When Sc2GeTe4 in C2/m is calculated with r2SCAN, the volume per atom is 30.1 Å3/atom. We ran r2SCAN+rVV10 on monoclinic SbTeSe4 in P2/m, #10 and found that its volume per atom is 27.1 Å3/atom. We ran r2SCAN on rhombohedral SrLa3Pt8 in R3m, #160 and found that its volume per atom is 19.9 Å3/atom. When cubic MgMo2O4 in Fd-3m, #227 is calculated with r2SCAN+U+rVV10, the volume per atom is 12.0 Å3/atom. We ran r2SCAN on tetragonal MgGa2SnAs4 in I-4, #82 and found that its volume per atom is 25.1 Å3/atom. When ZnAl4As4Se in R3m is calculated with r2SCAN+rVV10, the volume per atom is 22.7 Å3/atom. We ran r2SCAN on orthorhombic ordered Sn0.875Si0.125O2 in Immm, #71 and found that its volume per atom is 11.5 Å3/atom. We ran r2SCAN+rVV10 on monoclinic ordered Hf0.5Ti0.5Se2 in P2/m, #10 and found that its volume per atom is 23.7 Å3/atom. We ran r2SCAN on orthorhombic Y6Ni2Hg in Immm, #71 and found that its volume per atom is 25.2 Å3/atom. We ran r2SCAN+rVV10 on cubic K2SiF6 in Fm-3m and found that its volume per atom is 13.9 Å3/atom. Experimentally, K2SiF6 (Fm-3m) has a volume of 14.99 Å³/atom (diffraction). When AlTi2V2N3 in P63/mmc is calculated with r2SCAN+rVV10, the volume per atom is 10.7 Å3/atom. When orthorhombic UAl4 in Imma, #74 is calculated with r2SCAN, the volume per atom is 19.0 Å3/atom. When hexagonal PtPb is calculated with r2SCAN, the volume per atom is 22.4 Å3/atom. In experiments on it, the volume is 21.49 Å³/atom (diffraction). We ran r2SCAN on monoclinic Sr3(PO4)2 in C2/c, #15 and found that its volume per atom is 14.6 Å3/atom. In experiments on Sr3(PO4)2 (R-3m), the volume is 12.76 Å³/atom (300 K, diffraction). We ran r2SCAN on monoclinic CoZn13 in C2/m, #12 and found that its volume per atom is 13.8 Å3/atom. In experiments on CoZn13 (C2/m), the volume is 14.32 Å³/atom (diffraction). We ran r2SCAN on ilmenite-type MgMnO3 and found that its volume per atom is 9.6 Å3/atom.